DFT results

Sb2PI in #156, pressure: 6 GPa by r2SCAN+D3(BJ) => volume 25.3 Å³ per atom
Co3NiSi8 in #12, +2.4% (100) biaxial strain, out-of-plane dimension fixed by GGA-PBE => mean distance to the nearest neighbour 2.341 Å, shortest distance from Co to its first shell of neighbours 2.325 Å, longest distance from Co to its first shell of neighbours 2.370 Å
WSeTe, 2D slab, in the TiSeTe lattice by DFT-LDA => ionization potential 5.25 eV
NaAuRe2O8 in I-4, at 1.5 GPa by r²SCAN => mean electron effective mass 0.84 electron masses
ordered W0.25Mo0.75S2 in #8, [010] axis strained by +2%, remaining dimensions unchanged by PBE+D3(BJ) => energy relative to the unstrained cell 4.643 meV/atom, uniaxial stress, positive in tension 4.430 GPa
Ba2CeWS6 in P4/mmm by WC (remark: doubtful) => density of states within about 0.2 eV of the Fermi level 0.477 states/eV per atom
CdTeMoO6, 2D slab, isotropic in-plane strain of +0.5% by DFT-LDA (remark: doubtful) => hole mass (harmonic mean over directions) 2.475 m_e
C15 TaCr2 by MACE-MPA-0 (machine-learned potential) => volume 13.9 Å³ per atom [experiment: TaCr2 (P63/mmc): volume = 14.11 Å³/atom (diffraction)]